First-principles data

| Compound | Space group | Case | Functional | Remark | Result | experiment |
|---|---|---|---|---|---|---|
| CaMg3(CO3)4 | R32 | at 300 K | DFT (r2SCAN) | - | percentage contribution of four-phonon processes to the scattering of heat-carrying phonons 19; percentage contribution of tunneling to thermal conductivity 13 | - |
| Sr3CaHf4O12 | Pm | Hf vacancy, site 2c at 0.49 0.25 0.97 | r2SCAN with HSE06 band edges | - | number of unpaired electrons per defect of charge +2 0.00; number of unpaired electrons per defect of charge +1 1 | - |
| 1L-MoSe2/1L-BiTeCl | - | - | HSE06 with a spin-orbit shift | unreliable, as it has next to no gap | theoretical E_g(bottom layer) 1.337 eV; theoretical E_g(top layer) 1.795 eV | - |
| fischesserite (Ag3AuSe2) | - | 197Au Mössbauer parameters | DFT (r2SCAN) | - | quadrupole splitting ΔE_Q of Au -4.24 mm/s; EFG tensor eigenvalue V_zz for Au -40.0 ×10²¹ V/m²; gold electric field gradient (EFG) asymmetry parameter 0.00 | - |
| Pb(001) in contact with TiN(001) | - | - | r2SCAN+rVV10 | - | wetting angle 40 degrees | - |
| hexagonal Fe6P4Ta | P-6m2, no. 187 | - | r2SCAN with spin–orbit coupling | - | orbital moment per Ta atom (M ∥ c) -0.016 μ_B | - |
| monoclinic ordered Ba0.5Ca0.5CO3 | P2_1/m, no. 11 | at 300 K | DFT (r2SCAN) | - | percentage contribution of four-phonon processes to the scattering of heat-carrying phonons 12; percentage contribution of tunneling to thermal conductivity 22 | - |
| tetragonal FeZn8 | I4/mmm, no. 139 | - | r2SCAN with spin–orbit coupling | - | μ_orb of Fe (spins ∥ [110]) 0.059 μ_B; μ_orb of Fe (spins ∥ [1 −1 0]) 0.058 μ_B | - |
| MgFeTeO6 | P312 | - | r2SCAN+U | - | phonon entropy S_ph(50 K) 6.3 J/(mol K) | - |
| monoclinic AuBa6In2N | P2_1/c, no. 14 | 197Au Mössbauer parameters | DFT (r2SCAN) | - | quadrupole splitting ΔE_Q of Au 0.49 mm/s; EFG tensor eigenvalue V_zz for Au 4.20 ×10²¹ V/m²; gold electric field gradient (EFG) asymmetry parameter 0.77 | - |
| cubic AmCl6Fr2Li | Fm-3m, no. 225 | - | r2SCAN+rVV10 | - | magnetization M 0.60 μ_B/atom | - |
| m-hafnium dioxide | - | erbium incorporated on the hafnium sublattice (Er_Hf), in the growth that favours it most | r2SCAN with HSE06 band edges | - | charge-state +1 formation energy (E_F at the VB maximum) 1.23 eV; charge-state 0 formation energy (E_F at the VB maximum) 1.77 eV; charge-state -1 formation energy (E_F at the VB maximum) 2.55 eV | - |
| Fe2GeO4 | Fd-3m | on the r2SCAN+U structure | CAM-B3LYP | - | theoretical direct gap E_g^dir 5.63 eV | optical gap = 2.3 eV (spinel, single crystal, approximate, optical absorption edge) |
| Gd2Co7-type Ni7Y2 | - | - | DFT (r2SCAN) | - | magnetization 0.16 T; spin polarisation P(E_F) -41 % | net moment = 0.0622 μB/atom |
| cubic Cu3VSe4 (copper vanadium selenide) | P-43m, no. 215 | - | HSE06 with spin–orbit coupling | - | intrinsic Seebeck coefficient at 900 K 679 uV/K | - |
| ScFeGe | P4/nmm | - | r2SCAN with spin–orbit coupling | - | orbital moment per Fe atom (M ∥ c) 0.057 μ_B; orbital contribution to the Fe magnetic moment with spins oriented along the a axis 0.059 μ_B | - |